Simulation summary

When In4Se3S (space group P3m1) is calculated with LDA, the volume is 27.6 Å³ per atom.
We ran GGA-PBEsol on In3AlO6 (space group R3) and found that its calculated band gap is 1.71 eV.
When Sr2InPO6 (space group Fm-3m, no. 225) is calculated with LDA, the volume is 11.2 Å³ per atom.
We ran rSCAN on TiW (space group R3, no. 146) and found that its density of states within about 0.2 eV of the Fermi level is 0.799 states/eV per atom.
When wurtzite aluminium antimonide is calculated with GGA-PBEsol, the volume is 29.2 Å³ per atom. Experiment gives AlSb (F-43m) a volume of 28.86 Å³/atom (diffraction).
When a 2D form of VSn3S8 is calculated with WC, the net moment is 0.08 μB per atom.
We ran GGA-PBEsol on CdHg2S3 (space group C222) and found that its volume is 25.6 Å³ per atom.
When scandium sesquiselenide (Sc2Se3) (space group Pnma, no. 62) (+1% biaxial strain in the (100) plane) is calculated with r²SCAN, the lattice constant a is 10.51 Å, the lattice constant b is 3.824 Å, the lattice constant c is 10.74 Å, the density is 5.029 g/cm³, the mean distance to the nearest neighbour is 2.761 Å and the shortest distance from Sc to its first shell of neighbours is 2.749 Å. When unstrained Sc2Se3 (Sc2S3 type, orthorhombic, Fddd) is measured, the density is 4.55 g/cm³ (298 K).